DFT results

crystal, space group, case, theory, remark, result, expt.
YSc6InN8, C2/m, +3% biaxial strain in the (001) plane, PBEsol, -, distance from Y to its farthest first-shell neighbor 2.405 angstrom; perpendicular strain ε⊥ along the (001) normal -1.565 %, -
zinc(II) sulfide, P6₃/mmc, -, MACE-MPA-0+D3(BJ) (machine-learned potential), -, energy per atom referenced to the P3m1 structure 250.7 meV atom⁻¹, -
H6 Mg1 Rb2 Zn1, Fm-3m, -, HSE06@PBE, -, computed smallest direct gap 1.919 eV, -
alpha-caesium lead iodide, Pm-3m, -, GW (G₀W₀@PBE), -, computed smallest direct gap 2.167 eV, -
Au1 Pt1, P-6m2, biaxially strained by +1.5% in the (0001) plane, PBE, doubtful, density of states N(E) averaged over approximately EF ± 0.2 eV 0.549 states/eV per atom, -
cadmium(II) sulfide, P6₃mc, -, PBE, -, direction-averaged hole mass mh (harmonic mean) 0.308 m_e, "CdS (wurtzite, P63mc): hole mass 0.8 m_e"
In1 Lu3 N4, C2/c, -, PBE, doubtful: it includes the strain energy of another functional's geometry, relative energy vs. the C2/m ordering with 42% heteroatomic pairs -1.129 meV atom⁻¹, -
CoVNb2O8, Cmm2, -, PBE+U, -, ΔEf -2.6 eV atom⁻¹, -
Al1 In1 O3, Pm-3m, using the LaAlO₃ cell parameters, optB86b-vdW, -, density of states N(E) averaged over approximately EF ± 0.2 eV 0.319 states/eV per atom, -
Ge2 Sc2 Se5, P-3m1, -, optB88-vdW, -, direction-averaged hole mass mh (harmonic mean) 0.590 m_e, -
CoAuGeSi, Pmn21, -3.6% biaxial strain in the (010) plane, rev-vdW-DF2, -, density of states N(E) averaged over approximately EF ± 0.2 eV 0.379 states/eV per atom, -
B1 ferrous oxide, -, +2.4% biaxial (111) strain at constant perpendicular cell length, LDA, -, density of states N(E) averaged over approximately EF ± 0.2 eV 0.621 states/eV per atom; mean Fermi velocity ⟨vF⟩ 3.123 10⁵ m/s; spin polarization near the Fermi level -99.79 %; highest spin moment of any atom 3.688 μB; E_strain 15.81 meV atom⁻¹; average in-plane stress (tensile positive) 10.79 GPa, "FeO (Fm-3m): ordered moment 4.03 μB (for Fe, for the composition Fe₀.₉₉O, at 8 K, by neutron diffraction, on a powder)"
Sc3BN4, Pm, at 3 GPa, PBEsol, -, mean atomic volume 12 A^3/atom, -
La1 Ni1 O3 Rb1, Imm2, pressurized to 2 GPa, PBE, -, mean atomic volume 15 A^3/atom, -
Ga1 N2 Sc1, R-3m, -, PBE, -, ΔEf -0.9 eV atom⁻¹, -
C4 Si3 Sn1, P3m1, -, GW (G₀W₀@PBE), -, computed smallest direct gap 3.403 eV, -
Hf1 N5 Nb2 Zr2, R3m, biaxially strained by +0.8% in the (0001) plane, optB86b-vdW, -, density of states N(E) averaged over approximately EF ± 0.2 eV 0.360 states/eV per atom, -
LiBaB3S6, Cc, -, PBE, -, shortest center-to-vertex distance in the B coordination polyhedron 1.781 angstrom; distance from B to its farthest first-shell neighbor 1.835 angstrom, -
Na1 O8 Ta3, Pmmn, uniaxial strain ∥ [010]: +2.4%, SevenNet-0+D3(BJ) (machine-learned potential), -, mean atomic volume 14 A^3/atom, unstrained Na1 O8 Ta3 (Ibam): volume 11.05 Å³/atom (diffraction)
Mo1 Se3 Ta1 Te1, P3m1, -, rVV10, -, density of states N(E) averaged over approximately EF ± 0.2 eV 0.492 states/eV per atom, -
Fe2 Li1 Na1 P2, P4mm, -, MACE-MPA-0 (machine-learned potential), without LO-TO splitting, maximum zone-center phonon frequency (no LO-TO splitting) 356 1/cm, -
LiBeAs, P4/nmm, -, PBE, -, computed bandgap 1.0 eV, -
CoNiCuAl3, Pm, "-2.25% biaxial strain in the (010) plane, other dimensions held", PBEsol, -, nearest-neighbor distance averaged over all atoms 2.435 angstrom; shortest center-to-vertex distance in the Al coordination polyhedron 2.414 angstrom; distance from Al to its farthest first-shell neighbor 2.981 angstrom, -
CaI2, Pnnm, -, PBEsol, without LO-TO splitting, maximum zone-center phonon frequency (no LO-TO splitting) 194 1/cm, -